According to HSE06, Ni1 O4 Se1 (Cmcm, No. 63) (remark: not the ground state) has a maximum spin magnetic moment on a single atom of 1.774 μ_B. According to r²SCAN+D4, As1 Ga4 N1 P2 (Pmm2, No. 25) (remark: doubtful: it includes the strain energy of another functional's geometry) has a formation energy per atom of -0.41 eV per atom. According to SevenNet-0 (machine-learned potential), Cr3Zn (Cmmm) has a min. optical phonon freq. at Γ (imag. as negative) of 53.90 1/cm. According to BEEF-vdW, Ir1 Sn2 (I4/mcm, No. 140) has a calculated E_gap of 0.00 eV. In experiments on Ir1 Sn2 (Fm-3m), the band gap is 0 eV (a metal, no gap). According to PBEsol, ordered Sc0.2Al0.8N (Immm, No. 71) has a RI at 193 nm of 2.967, an extinction coefficient k at 193 nm of 0.825 and a mean long-wavelength refractive index of 2.515. Experiment gives Sc0.2Al0.8N (wurtzite, P63mc) a refractive index of 2.124 (film, at 1550 nm, in the basal plane, prism coupling). According to r2SCAN, Ba4CaTe5 (R-3m) (-1.5% biaxial strain in the (0001) plane) has a calculated E_gap of 1.88 eV. At the BLYP level, tetragonal VIr shows an elastic stiffness c13 of 187.8 GPa, an elastic stiffness c33 of 384.0 GPa, an elastic stiffness c44 of 116.8 GPa, a Poisson's ratio from the Hill-averaged bulk and shear moduli of 0.321, a speed of sound (longitudinal, polycrystalline) of 5.183 km s⁻¹ and a vt (polycrystal) of 2.660 km s⁻¹. At the HSE06 level, Sn3 Te4 (R-3m, No. 166) ((0001) biaxial strain, ε = +1.5%) shows an average DOS within approximately ±0.2 eV of the Fermi level of 0.189 states/eV per atom. According to HSE12s, Mn3Co3Ni2 (Immm) has an average DOS within approximately ±0.2 eV of the Fermi level of 0.552 states/eV per atom, an electron spin polarization in an energy window around EF of -64.81 % and a maximum spin magnetic moment on a single atom of 3.814 μ_B. At the MACE-MPA-0 (machine-learned potential) level, ordered Ba0.5Ca0.5ZrO3 (Amm2, No. 38) shows a volume per atom of 15.1 Å³/atom. According to r2SCAN, Hf1 Sn1 Te6 Zr1 (P3m1, No. 156) (remark: doubtful: it includes the strain energy of another functional's geometry) has a formation energy per atom of -0.73 eV per atom. At the PBEsol level, TlPdF3 (Pm-3m) shows a Poisson's ratio from the Hill-averaged bulk and shear moduli of 0.396, a speed of sound (longitudinal, polycrystalline) of 3.711 km s⁻¹, a vt (polycrystal) of 1.542 km s⁻¹ and an elastic Debye temperature θD of 208.8 K. According to r2SCAN, Pd1 Pt4 (C2/m, No. 12) has an average distance from the Pt site to its 12 nearest neighbors of 2.782 Å. According to r2SCAN, Cd3 In1 (Pm-3m, No. 221) has a volume per atom of 22.7 Å³/atom. At the r2SCAN level, L10 NiFe (P4/mmm, No. 123) shows a volume per atom of 11.2 Å³/atom. Experiment gives it a volume of 11.49 Å³/atom (diffraction). According to PBEsol0, tetragonal SrTiO3 (I4/mcm) (-2% biaxial strain in the (001) plane) has a calculated direct gap Eg,dir of 4.244 eV. In experiments on unstrained SrTiO3 (perovskite, I4/mcm), the band gap is 3.26 eV (single crystal, 3 K, optical absorption). At the r²SCAN+D4 level, Ag2 S3 (R-3m, No. 166) (pressure: 7.5 GPa) shows a calculated E_gap of 0.00 eV. At the HSE12s+SOC level, Fe1 P2 Ta6 (P-62m, No. 189) (applied [1-100]–[11-20] shear of +1.12%) shows a calculated E_gap of 0.00 eV. According to SOGGA, Cu3 Ti2 (P4/nmm, No. 129) (applied [100]–[001] shear of +1.12%) has a magnetization M of 0.06 Bohr magnetons per atom. According to HISS, tetragonal InTe (I4/mcm, No. 140) (+2.4% strain applied along the [001] axis) has a calculated E_gap of 0.43 eV. Experimentally, unstrained InTe (tetragonal TlSe-type, I4/mcm) has a band gap of 0.4 eV (77 K, scanning tunnelling spectroscopy). At the PET-OMat-S (machine-learned potential) level, Cd1 Nb2 Ti1 (P42/mmc, No. 131) (remark: without LO-TO splitting) shows a top zone-centre optical mode of 254 1/cm. According to HSE06, SrMgO4 (C2) has a formation energy per atom of -1.72 eV per atom. According to PBEsol, F2 Ga1 H4 La1 (I4/mmm, No. 139) (cell parameters taken from LuGaH4F2) has a directional harmonic mean hole mass ⟨1/mh*⟩⁻¹ of 0.463 m_e. At the PBEsol+SOC level, Fe2 Si1 (P-3m1, No. 164) shows an average DOS within approximately ±0.2 eV of the Fermi level of 0.580 states/eV per atom, a maximum spin magnetic moment on a single atom of 2.519 μ_B and a largest absolute orbital contribution to an atom's magnetic moment of 0.044 μ_B.